Calculated properties

Q: What does DFT-HSE06 give for a neutral Se vacancy (4-fold site) in La2Se3 [P21/m] (30-atom cell)?
A: The computed largest E_g near the Fermi energy is 1.238 eV and the computed E_gap (HOMO-LUMO) is 0.000 eV.
Measurements on undoped La2Se3 (I-43d) find a band gap of 2.3 eV.

Q: What does r²SCAN+rVV10 give for the (010) surface of Ta2VO6 [C2/m] (5.6 Å film)?
A: The E_vac − E_CBM is 2.48 eV.

Q: What does HISS give for the (110) facet of MgY2Ag [P4/mmm] (10.4 Å film)?
A: The computed band gap is 0.00 eV.

Task: estimate the DFT-HSE06 result for BaSr3Po4 [Pm-3m].
Answer: crystallographic density D_x 6.160 g cm⁻³, ⟨d_NN⟩ 3.466 Å, lattice parameter along the a axis 6.933 Å, average distance between Ba and its 6 nearest neighbours 3.466 Å and average distance between Sr and its 6 nearest neighbours 3.466 Å

Q: What does DFT-PBEsol give for the (11-20) facet of Sc2N [P6_3mc] (4.8 Å film)?
A: The electronic density of states near the Fermi level (within about 0.2 eV) is 1.232 states/eV per atom.

Q: What does DFT-PBEsol give for a (10-10) slab of Ta2W9Mo (about 8 Å thick ({211} on the underlying cubic axes))?
A: The computed band gap is 0.00 eV.

Task: estimate the vdW-DF3-opt2 result for AgSnBi [F-43m].
Answer: electronic density of states near the Fermi level (within about 0.4 eV) 0.398 states/eV per atom

Q: What does DFT-HSE06 give for a neutral phosphorus-site vacancy (V_P) (site 2 of 4) in Al2PAs [P3m1] (64-atom cell, from the pure elements) (remark: doubtful: it includes the strain energy of another functional's geometry)?
A: The energy of formation is 4.47 eV.

Task: estimate the PET-MAD-S 1.6 (machine-learned potential) result for the (100) facet of ScAl2Si [I-4m2] (5.8 Å film).
Answer: specific surface energy 1.32 J/m2

Q: What does DFT-r2SCAN give for Mo substituting for V (site 1 of 3) in V10Ga6C [P-31m] (1 in 20)?
A: The electronic density of states near the Fermi level (within about 0.4 eV) is 0.658 states/eV per atom.

Task: estimate the AM05 result for the (110) facet of Nb2W2Mo [Fmm2] (7.8 Å film).
Answer: work function 3.57 eV

Task: estimate the vdW-DF3-opt1 result for a neutral phosphorus-site vacancy (V_P) in Y2InP [R-3m] (28-atom cell, from the pure elements) (remark: doubtful: it includes the strain energy of another functional's geometry).
Answer: energy of formation 4.08 eV

Q: What does r²SCAN+D3(BJ)+SOC give for the (100) facet of Ba2InO3Br [P4/nmm] (10.6 Å film) (remark: doubtful: it includes the strain energy of another functional's geometry)?
A: The specific surface energy is 0.88 J/m2.

Task: estimate the DFT-PBEsol result for the (110) facet of Mg2ZnN2 [I4/mmm] (6.6 Å film).
Answer: E_vac − E_CBM 3.51 eV

Task: estimate the DFT-PBEsol result for HgZn3S3Te [Cm].
Answer: lattice parameter along the a axis 6.842 Å, b 3.955 Å, c-axis lattice parameter 13.55 Å, crystallographic density D_x 5.704 g cm⁻³, ⟨d_NN⟩ 2.397 Å and average distance between Te and its 4 nearest neighbours 2.716 Å

Q: What does DFT-HSE06 give for zinc-site gallium (Ga_Zn) in ZnInGeAs3 [Cm] (1 in 6) (remark: doubtful: it includes the strain energy of another functional's geometry)?
A: The ΔE_sub is 0.23 eV.

Q: What does CHGNet 0.3.0 (machine-learned potential) give for the (10-11) surface of MgFe6Ge6 [P6/mmm] (11.3 Å film)?
A: The specific surface energy is 0.69 J/m2.

Task: estimate the DFT-PBEsol result for indium-site germanium (Ge_In) (site 1 of 2) in Pd3InAs [P1] (1 in 6).
Answer: lattice parameter along the a axis 4.162 Å, b 5.596 Å, c-axis lattice parameter 7.468 Å, average of the 11 shortest interatomic distances from the doping site 2.802 Å and relative change in mean atomic volume -0.665 %

Task: estimate the N12 result for a neutral copper-on-aluminum antisite (Cu_Al) in CuAl2O4 [Fd-3m] (28-atom cell, from the pure elements) (remark: doubtful: it includes the strain energy of another functional's geometry).
Answer: energy of formation 6.65 eV

Task: estimate the DFT (LDA) result for a 2D form of HfVS2Se2 [Pm] (2 layers).
Answer: electronic density of states near the Fermi level (within about 0.2 eV) 0.540 states/eV per atom, spin polarization near E_F 81.44 % and largest local spin magnetic moment μ_spin 1.037 μ_B

Task: estimate the PET-OMat-S (machine-learned potential) result for Ag4TeSe5 [I4/m].
Answer: elastic constant C44 17.00 GPa, Hill-averaged Poisson ratio 0.349, polycrystalline P-wave velocity 3.481 km/s, transverse wave speed c_T in a polycrystalline solid 1.674 km/s and Debye temperature derived from elastic moduli 198.7 K

Task: estimate the DFT-PBEsol result for Ga substituting for Hg (next to 4 S) in Hg3Zn5S3Se5 [P3m1] (1 in 9).
Answer: computed E_gap (HOMO-LUMO) 0.000 eV

Q: What does DFT-HSE06 give for SrPbZr3O8 [Cm]?
A: The atomic volume is 15.6 Å³/atom.

Task: estimate the DFT (LDA) result for the (110) facet of Rh2NiAl3 [P4/mmm] (8.4 Å film).
Answer: electronic density of states near the Fermi level (within about 0.2 eV) 0.437 states/eV per atom

Task: estimate the HSE06+D3 result for BiSb3S2Se2Te2 [Pm].
Answer: computed band gap 0.54 eV

Q: What does DFT-PBEsol give for a neutral manganese-site vacancy (V_Mn) (next to 4 Nb and 4 Ti) in Ti2NbMn3 [P4/mmm] (24-atom cell, from the pure elements)?
A: The energy of formation is 2.00 eV.

Task: estimate the DFT-r2SCAN result for Sn3GeTe4 [P4/mmm].
Answer: lattice parameter along the a axis 4.443 Å, c-axis lattice parameter 12.51 Å, crystallographic density D_x 6.313 g cm⁻³, ⟨d_NN⟩ 3.078 Å and average distance between Te and its 6 nearest neighbours 3.138 Å

Q: What does DFT (LDA) give for a (001) slab of CaGaAl2 (about 11 Å thick (on the ordered crystal's own axes), with Mg for the outermost Al)?
A: The work function is 2.85 eV.

Task: estimate the r²SCAN+rVV10 result for iron-site osmium (Os_Fe) (next to 8 Fe) in D03 Fe3Ga (1 in 24).
Answer: electronic density of states near the Fermi level (within about 0.4 eV) 0.756 states/eV per atom, spin polarization near E_F -54.25 %, total spin magnetic moment of the cell 59.81 μ_B and largest local spin magnetic moment μ_spin 2.749 μ_B

Task: estimate the r²SCAN+rVV10 result for cotunnite-type SnCl2 [Pnma].
Answer: lattice parameter along the a axis 7.801 Å, b 4.326 Å and c-axis lattice parameter 9.266 Å
Experimentally, SnCl2 (Pnma) has a = 7.793, b = 4.43, c = 9.207 Å (diffraction, on the paper's own axes).

Q: What does DFT-r2SCAN give for the (110) facet of Ba2SrGa [P4/mmm] (8.7 Å film)?
A: The computed band gap is 0.00 eV.

Task: estimate the DFT-PBEsol result for the (10-10) facet of Ti5Ru [P6_3/mmc] (4.7 Å film).
Answer: work function 3.85 eV